tetragonal TaVPdAu (space group P4mm) by r2SCAN meta-GGA -> cell volume per atom 16.1 Å³ per atom
Co2NiIr (space group I-4m2) by r2SCAN meta-GGA -> cell volume per atom 11.8 Å³ per atom
monoclinic Rb2CeAu2Se4 (space group C2/m) by r2SCAN+rVV10 -> cell volume per atom 27.5 Å³ per atom
tetragonal La2MgCu3Ge4 (space group P-4m2) by r2SCAN meta-GGA -> cell volume per atom 19.1 Å³ per atom
tetragonal Tl2MnBr4Cl2 (space group I4/mmm) by r2SCAN+U+rVV10 -> cell volume per atom 27.6 Å³ per atom
GeS (space group P212121) by r2SCAN meta-GGA -> cell volume per atom 23.2 Å³ per atom [experiment: GeS (Pnma): volume = 20.48 Å³/atom (diffraction)]
monoclinic Sr2Cd(BO3)2 (space group C2/m) by r2SCAN meta-GGA -> cell volume per atom 12.4 Å³ per atom
orthorhombic Sr3Pd3In (space group Cmcm) by r2SCAN meta-GGA -> cell volume per atom 26.5 Å³ per atom